Nb5Se4 (I4/m), (101) surface, 6.4 Å film
functional: HSEsol
computed band gap: 0.00 eV
measured: bulk Nb5Se4 (I4/m): band gap = 0 eV (a metal, no gap)

Pt2Pd5Al (Pbam), neutral Al vacancy (VAl), 32-site supercell, all Δμ = 0 relative to the elemental phases
functional: PBEsol
formation enthalpy: 4.09 eV